HSE06+D3(BJ) predicts that trigonal HfSn3S5Te3 (P3m1, #156) has a computed E_gap of 0.00 eV.
PBEsol gives monoclinic ordered In0.5Ga0.5Bi (C2/m, #12) ((001) plane strained biaxially by +0.8%) a computed E_gap of 0.00 eV.
HSE06 gives tetragonal ordered Ta0.2Nb0.8Mo (P4/mmm, #123) a computed E_gap of 0.00 eV.
DD-RSH-CAM predicts that tetragonal LiSbO2 (P4/nmm, #129) has a computed E_gap of 1.81 eV.
LDA predicts that hexagonal RhCo3 (P-6m2, #187) (-0.5% uniaxial deformation along [0001]) has a computed E_gap of 0.00 eV.
HSE06 gives monoclinic AgAlGeS4 (C2, #5) a computed E_gap of 2.62 eV.
OFR2 predicts that monoclinic Zn3CdHgSeTe4 (Pm, #6) (+3% uniaxial deformation along [010]) (remark: doubtful: the gap is so narrow that the bands may be crossed or inverted) has a computed E_gap of 0.12 eV.
r2SCAN predicts that tetragonal LuB2C2 (P4/mbm, #127) (under +4.5% shear between [110] and [001]) has a computed E_gap of 0.00 eV. In the lab, unstrained LuB2C2 (phase not stated) shows a band gap of 0 eV (a metal, no gap).
HISS+SOC gives Ti4AuAl3 (P4/mmm) a computed E_gap of 0.00 eV.
PBEsol+DMFT gives Co3Al4 (I4/mmm) a computed E_gap of 0.00 eV.
r2SCAN gives AuSnBi (R-3m) a computed E_gap of 0.00 eV.
HSE06 predicts that orthorhombic LaTiO3 (Imma, #74) has a computed E_gap of 0.00 eV. Measurements on LaTiO3 (Pnma) find a band gap of 0.2 eV (300 K, optical conductivity).
HSE06 predicts that monoclinic SrSnCuSe3 (P2_1/m, #11) has a computed E_gap of 0.00 eV.
EV93 gives rhombohedral Se (R-3, #148) (pressure: 1.5 GPa) a computed E_gap of 1.54 eV. Measurements on Se (rhombohedral (Se6 rings), R-3) at ambient pressure find a band gap of 1.9 eV.
HSE06 predicts that orthorhombic CsMg2Hg2As3 (Pmmm, #47) has a computed E_gap of 0.61 eV.
DSH predicts that C10H8As3O6Ta (C2) has a computed E_gap of 3.73 eV.